Fe3Co3S8 (space group R-3m), (0001) biaxial strain, ε = +3% / SevenNet-0 (machine-learned potential) / mean atomic volume: 15.2 Å³/atom
Cs2O (space group R-3m), ε_[1-100] = +3%, uniaxial / PBE (remark: without LO-TO splitting) / highest phonon wavenumber at q = 0 (without LO–TO splitting): 266 cm^-1
Sr2LaFeO6 (space group R-3) / PW91+U / magnetization M: 0.30 Bohr magnetons per atom
orthorhombic MgSiN2 (space group Pna2_1), (010) biaxial strain, ε = +3% / PET-OMat-S (machine-learned potential) / mean atomic volume: 11.3 Å³/atom
PbCaFeNbO6 (space group F-43m) / PBE / crystal density: 6.682 g cm⁻³ / average nearest-neighbor distance: 2.122 angstrom / cell length a: 7.879 angstrom / mean Pb-site bond distance (CN = 12): 2.786 angstrom
tetragonal scheelite BiVO4 (space group I41/a) / PBE (remark: doubtful) / hole effective mass m_h* harmonically averaged over directions: 1.208 m₀
Co3Pt2Ni3 (space group P4mm) / r²SCAN (remark: doubtful: it includes the strain energy of another functional's geometry) / ΔH_f: -0.08 eV/atom
HfWN2 (space group P-6m2) / WC / density of electronic states g(E) within roughly 0.2 eV on either side of the Fermi level: 0.295 states/eV per atom
TaNbCN (space group P63mc), -0.8% biaxial strain in the (0001) plane / PBEsol / perpendicular strain ε_⊥ along the (0001) normal: 0.554 %
CuAl4 (space group Ccce) / PBEsol / mean atomic volume: 16.5 Å³/atom
ordered Sc0.5Ga0.5N (space group P4/mmm) / PBEsol / energy per atom referenced to the Fd-3m atomic arrangement: 53.15 meV per atom
ordered LiTa0.5Nb0.5O3 (space group R-3), (0001) biaxial strain, ε = +2.4% / PBEsol0 / calculated electronic band gap: 4.90 eV
WSeTe, atomically thin sheet, under an in-plane biaxial strain of +1.6% / PBE / calculated direct band gap: 1.175 eV
ordered YSc0.5Ga0.5N2 (space group R3m) / MACE-MPA-0 (machine-learned potential) (remark: without LO-TO splitting) / highest phonon wavenumber at q = 0 (without LO–TO splitting): 567 cm^-1
FeCo2 (space group C2/m), (001) biaxial strain, ε = +1.5% / PBEsol / mean atomic volume: 10.8 Å³/atom
WVO4 (space group Cmmm), ε_[100] = -1%, uniaxial / PBEsol / distance from V to its farthest first-shell neighbor: 1.944 angstrom / strain averaged over the two transverse directions: 0.274 %
K3Au3Sb2 (space group R-3m), ε_[0001] = +1.5%, uniaxial / PBE / mean atomic volume: 32.1 Å³/atom [observed: unstrained K3Au3Sb2 (R-3m): volume = 29.83 Å³/atom (diffraction)]
ScYBiAlO6 (space group R3) / SevenNet-l3i5 (machine-learned potential) / mean atomic volume: 12.8 Å³/atom
Cu2NiIn (space group F-43m) / PBE / ΔH_f: -0.01 eV/atom
MgH2 (space group Pa-3) / PBEsol / ΔH_f: -0.19 eV/atom [observed: MgH2 (P42/mnm): formation enthalpy = -74.43 kJ/mol (298 K, extrapolated from high temperature, decomposition pressure)]
PtSe2, atomically thin sheet, ε_yy = +1%, other strain components zero, y in-plane and ⊥ shortest lattice vector / HSEsol / calculated electronic band gap: 1.88 eV
Hf2TiC3 (space group P-3m1), (0001) in-plane biaxial strain of +1.5%, no out-of-plane cell relaxation / PBE / average nearest-neighbor distance: 2.289 angstrom / smallest first-neighbour distance of titanium: 2.255 angstrom / distance from Ti to its farthest first-shell neighbor: 2.255 angstrom
CoCu (space group P-6m2), (10-10) biaxial strain, ε = -1.6% / vdW-DF / density of electronic states g(E) within roughly 0.2 eV on either side of the Fermi level: 1.013 states/eV per atom / Fermi-surface average of v_F: 3.156 10⁵ m/s / spin polarisation near the Fermi level: -67.19 % / maximum site-projected spin moment: 1.562 μB
NaVSeS (space group P-6m2) / PET-OMAD-S+D3(BJ) (machine-learned potential) (remark: without LO-TO splitting) / highest phonon wavenumber at q = 0 (without LO–TO splitting): 447 cm^-1
ordered W0.5Mo0.5Te2 (space group P-6m2), ε_[1-100] = -1.6%, uniaxial / rVV10 / cell length a: 3.558 angstrom / lattice constant c: 14.29 angstrom / crystal density: 8.294 g cm⁻³ / average nearest-neighbor distance: 2.755 angstrom / smallest first-neighbour distance of tungsten: 2.757 angstrom / distance from W to its farthest first-shell neighbor: 2.769 angstrom
VPtTe4 (space group P2/m), +3% biaxial strain in the (100) plane, other dimensions held / LDA / density of electronic states g(E) within roughly 0.2 eV on either side of the Fermi level: 0.750 states/eV per atom / spin polarisation near the Fermi level: 56.78 % / maximum site-projected spin moment: 1.696 μB
AgCuSn8 (space group C222) / r²SCAN / ΔH_f: 0.13 eV/atom
LiInCl2 (space group R-3m), at 9 GPa / r²SCAN / calculated direct band gap: 1.704 eV
ordered Ga0.5In0.5P0.5Sb0.5 (space group R3m), ε_[0001] = -1.6%, uniaxial / LAK / mean atomic volume: 28.4 Å³/atom
tetragonal rutile SnO2 / GW (G₀W₀@PBE) / calculated electronic band gap: 2.47 eV [observed: band gap = 3.54 eV]
ReSSe (space group P-6m2) / PBE+D3(BJ) / lowest zone-center optical phonon frequency (negative if imaginary): 29.60 cm^-1
AlN (space group Fm-3m), -0.8% biaxial strain in the (111) plane / PBE+D4 / calculated direct band gap: 5.989 eV [observed: AlN (F-43m): smallest direct gap = 5.93 eV (film, spectroscopic ellipsometry)]